Calculated properties

r²SCAN0 predicts that CoPt3 (Pm-3m) has a shear modulus (isotropic average) of 97.0 GPa, an E_iso of 256 GPa, an orientation-averaged Poisson's ratio of 0.320, a second-order elastic constant C11 of 318 GPa, a second-order elastic constant C12 of 196 GPa and a second-order elastic constant C13 of 196 GPa. In experiments on it, the C11 is 297 GPa (L12 ordered (Cu3Au type), single crystal, 300 K, inelastic neutron scattering).
GGA-PBE predicts that rock-salt CaTe (Fm-3m) has a shear modulus (isotropic average) of 23.6 GPa, an E_iso of 58.4 GPa, an orientation-averaged Poisson's ratio of 0.237, a second-order elastic constant C11 of 82.3 GPa, a second-order elastic constant C12 of 14.5 GPa and a second-order elastic constant C13 of 14.5 GPa.